Computed values

1. monoclinic SnNbCl6 (tin niobium chloride) in #12: HSE06 calculated direct band gap 1.26 eV
2. ZnPSeS2 in C2/m: r²SCAN+rVV10 calculated direct band gap 2.40 eV
3. monoclinic Tl2RhF5 (thallium rhodium fluoride) in #15: r²SCAN calculated direct band gap 1.32 eV, calculated fundamental gap including spin–orbit effects 1.30 eV
4. NaAg2ThCl8 in P2/m: HSE06 calculated direct band gap 0.37 eV, calculated fundamental gap including spin–orbit effects 0.31 eV
5. monoclinic Cm2Cl3 in #12: HSE06 calculated direct band gap 1.31 eV, calculated fundamental gap including spin–orbit effects 1.23 eV
6. trigonal Sc2CHF in #156: r²SCAN calculated direct band gap 1.69 eV
7. trigonal KHgRuBr6 (potassium mercury ruthenium bromide) in #149: HSE06 calculated direct band gap 1.67 eV
8. orthorhombic Na2AgTiF8 (sodium silver titanium fluoride) in #65: HSE06 calculated direct band gap 3.05 eV
9. monoclinic C8H7NO3S in #11: HSE06 calculated direct band gap 4.62 eV, calculated fundamental gap including spin–orbit effects 4.58 eV
10. triclinic Tl2PbZnBr6 (thallium lead zinc bromide) in #1: r²SCAN+rVV10 calculated direct band gap 3.53 eV, calculated fundamental gap including spin–orbit effects 3.03 eV
11. trigonal AsCaMg2Sb in #156: HSE06 calculated direct band gap 1.72 eV, calculated fundamental gap including spin–orbit effects 1.36 eV, calculated lowest direct energy gap with spin–orbit effects 1.52 eV
12. Lu2SiO5 in P21/c: HSE06 calculated direct band gap 6.66 eV, calculated fundamental gap including spin–orbit effects 6.29 eV [expt.: Lu2SiO5 (C2/c): optical gap = 6.6 eV (8 K)]
13. cubic Ag3CuSe2 (silver copper selenide) in #214: HSE06 calculated direct band gap 0.56 eV, calculated fundamental gap including spin–orbit effects 0.56 eV, calculated lowest direct energy gap with spin–orbit effects 0.56 eV
14. SrHPO3·H2O in P21/c: r²SCAN+rVV10 calculated direct band gap 6.48 eV
15. tetragonal FrK2PdF5 (francium potassium palladium fluoride) in #127: HSE06 calculated direct band gap 4.61 eV, calculated fundamental gap including spin–orbit effects 4.49 eV, calculated lowest direct energy gap with spin–orbit effects 4.49 eV
16. monoclinic SrAgF4 (strontium silver fluoride) in #12: HSE06 calculated direct band gap 3.16 eV